DFT results

trigonal In3AgLa2 (space group P3m1, no. 156), P = 1.5 GPa
functional: r²SCAN+SOC
density of states within about 0.2 eV of the Fermi energy: 0.158 states/eV per atom

MgV2I6 (space group C2/m)
functional: HSE06+D3(BJ)
net magnetic moment μ: 0.67 Bohr magnetons per atom

orthorhombic TiSi2C3 (space group Pmm2, no. 25)
functional: PBEsol
remark: doubtful
direction-averaged hole mass m_h (harmonic mean): 1.006 m₀

trigonal Mn2EuP2 (space group P-3m1, no. 164), with the lattice vectors of EuMn2As2
functional: PBEsol
net magnetic moment μ: 2.22 Bohr magnetons per atom

tetragonal NbVC2 (space group I41/amd, no. 141)
functional: PBEsol
enthalpy of formation: -0.51 eV per atom

tetragonal Cu3P2 (copper(II) phosphide) (space group P-4m2, no. 115)
functional: r2SCAN
density of states within about 0.2 eV of the Fermi energy: 0.388 states/eV per atom
Drude ħω_p (rms average over x, y and z): 7.047 eV
Drude plasma frequency for light polarized in the basal plane: 7.870 eV
Drude plasma energy ħω_p along the c axis: 5.011 eV
direction-averaged ρλ: 8.394 10⁻¹⁶ Ω m²
bulk resistivity × MFP, basal plane: 6.876 10⁻¹⁶ Ω m²

hexagonal InTa3 (space group P63/mmc, no. 194)
functional: r2SCAN
density of states within about 0.2 eV of the Fermi energy: 1.216 states/eV per atom

monoclinic Mg2Si2As3P (space group C2, no. 5)
functional: PET-OMAD-S (machine-learned potential)
v_t (polycrystal): 2.837 km s⁻¹
Θ_D (elastic): 334.1 K

VAu (space group P21/m)
functional: PBEsol
lowest q = 0 optical phonon frequency ν_opt (minus sign if imaginary): 39.49 cm⁻¹

rhombohedral ZnCN2 (zinc cyanamide) (space group R-3m, no. 166)
functional: HSE06
calculated electronic band gap: 3.41 eV
expt.: ZnCN2 (I-42d): band gap = 4.32 eV (indirect gap)

Pb3ZnS2Se2 (space group R3m)
functional: PBEsol
mean atomic volume: 24.3 Å³/atom

orthorhombic Au3Fe (space group Pmmn, no. 59), with the lattice vectors of TaAu3
functional: PBEsol
remark: without LO-TO splitting
highest phonon wavenumber at q = 0 (without LO–TO splitting): 156 cm⁻¹